| Crystal | Space group | Case | lab value | Method | Remark | Result |
|---|---|---|---|---|---|---|
| InN | - | uniaxial [11-20] strain of +1.2% | unstrained InN (wurtzite, P63mc): bulk modulus = 140 GPa (300 K, adiabatic, derived from measured elastic constants) | PBEsol | - | B_0 133 GPa |
| α-quartz SiO2 | P3_121 | under biaxial strain of -1% in the (0001) plane | - | PBEsol | - | E_strained − E_unstrained 0.995 meV per atom; ⟨σ_∥⟩ (tension positive) -0.833 GPa |
| YKS2 | R-3m | - | volume = 25.54 Å³/atom (293 K, diffraction) | PBEsol | - | cell volume per atom 25.1 A^3/atom |
| ordered ZnS0.5Te0.5 | P-4m2 | +3.6% (001) biaxial strain, out-of-plane dimension fixed | - | optB86b-vdW | - | electron effective mass m* 0.10 mₑ |
| SnCd2SSe2 | I4mm | in the Pb2SnSSe2 lattice | - | PBE | - | DOS near E_F (about ±0.2 eV) 0.181 states/eV per atom |
| chalcopyrite GaP0.5As0.5 | - | - | - | PBEsol | - | shear modulus (VRH average) 48.15 GPa; VRH-averaged elastic modulus E 119.6 GPa; c11 122.3 GPa; c12 54.93 GPa; c13 54.94 GPa |
| ordered CdS0.5Se0.5 | P-4m2 | under biaxial strain of -2.4% in the (001) plane | - | revTPSS | - | hole effective mass (harmonic mean over directions) 0.233 mₑ; E_strained − E_unstrained 4.460 meV per atom; ⟨σ_∥⟩ (tension positive) -1.039 GPa |
| In2Li3 | R-3m | shear strain of +1.5% between the [1-100] and [0001] directions | - | PBEsol | - | electron-phonon mass enhancement parameter λ 0.315; mean free path of electrons at room temperature 14.84 nm |
| Ag3RbBr4 | Pm-3m | - | - | PBEsol | - | volumetric mass density 5.703 g/cm^3; avg. NN distance r_NN 2.982 Å; lattice parameter along the a axis 5.964 Å; average nearest-neighbor distance around Rb (CN = 6) 2.982 Å; average nearest-neighbor distance around Ag (CN = 6) 2.982 Å |
| rhombohedral TiBaO3 | - | under biaxial strain of +1% in the (0001) plane | unstrained TiBaO3 (tetragonal, P4mm): smallest direct gap = 3.05 eV (single crystal, 298 K, from k^2 extrapolation, optical absorption edge) | TPSS | - | calculated smallest direct gap 2.989 eV |
| 3C-SiC | F-43m | -1% uniaxial strain along [110] | unstrained SiC (cubic, F-43m): smallest direct gap = 6.0 eV (300 K) | PBE+D3 | doubtful | calculated smallest direct gap 4.461 eV |
| D022 TaNi3 | I4/mmm | - | - | PBEsol | - | calculated electronic band gap 0.00 eV |
| B6P | R-3m | under biaxial strain of -1.2% in the (0001) plane | - | PBEsol | - | electron effective mass m* 0.38 mₑ |
| ordered Hf0.5Zr0.5C | P4/mmm | - | - | r2SCAN | - | DOS near E_F (about ±0.2 eV) 0.120 states/eV per atom; Drude ħω_p (rms average over x, y and z) 3.297 eV; Drude plasma frequency for light polarized in the basal plane 3.266 eV; c-axis unscreened plasma energy 3.359 eV; orientation-averaged ρλ product 31.68 10⁻¹⁶ Ω m²; ρλ perpendicular to the c-axis 32.95 10⁻¹⁶ Ω m² |
| Ag7Li | Fm-3m | - | - | MACE-MPA-0 (machine-learned potential) | - | cell volume per atom 17.7 A^3/atom |
| Al2W3TiC2 | P3m1 | - | - | r2SCAN | - | B_0 205 GPa |
| γ-CuTi-type AgZr | - | under an applied pressure of 3 GPa | - | PBEsol | - | ρλ perpendicular to the c-axis 11.46 10⁻¹⁶ Ω m²; ρ_0 × λ (∥ c) 15.27 10⁻¹⁶ Ω m² |
| ScAlN2 | P-4m2 | -2.4% biaxial strain in the (001) plane | - | PBEsol | - | transverse wave speed c_T in a polycrystalline solid 3.734 km s⁻¹; Debye temperature from elastic constants 547.8 K |
| CoTe | P6_3/mmc | in the RhTe lattice | - | r2SCAN | - | calculated electronic band gap 0.00 eV |
| Sc2C | R-3m | - | - | PBEsol | - | bulk resistivity at room temperature 39.3 μΩ·cm |
| SnPb2S3 | I4/mmm | - | - | MACE-MPA-0 (machine-learned potential) | - | formation energy -0.49 eV atom⁻¹ |
| B19 IrMo | - | - | a = 4.429, b = 2.752, c = 4.804 Å (diffraction, on the paper's own axes) | PBEsol | - | lattice parameter along the a axis 4.414 Å; b lattice parameter 2.747 Å; c lattice constant 4.798 Å; volumetric mass density 16.45 g/cm^3; avg. NN distance r_NN 2.703 Å |
| rock-salt SrTe | - | under an applied pressure of 1 GPa | - | WC | - | hole effective mass (harmonic mean over directions) 0.323 mₑ |
| rock-salt CsCl | - | - | CsCl (CsCl structure, Pm-3m): shear modulus = 9.91 GPa (polycrystal, 298 K, Voigt-Reuss-Hill average of single-crystal constants, from single-crystal elastic constants); CsCl (Pm-3m): Young's modulus = 25 GPa | PBEsol | - | shear modulus (VRH average) 6.72 GPa; VRH-averaged elastic modulus E 17.53 GPa; c11 34.52 GPa; c12 5.08 GPa; c44 3.73 GPa; frequency of the highest optical mode at Γ in the computed cell 107.1 1/cm |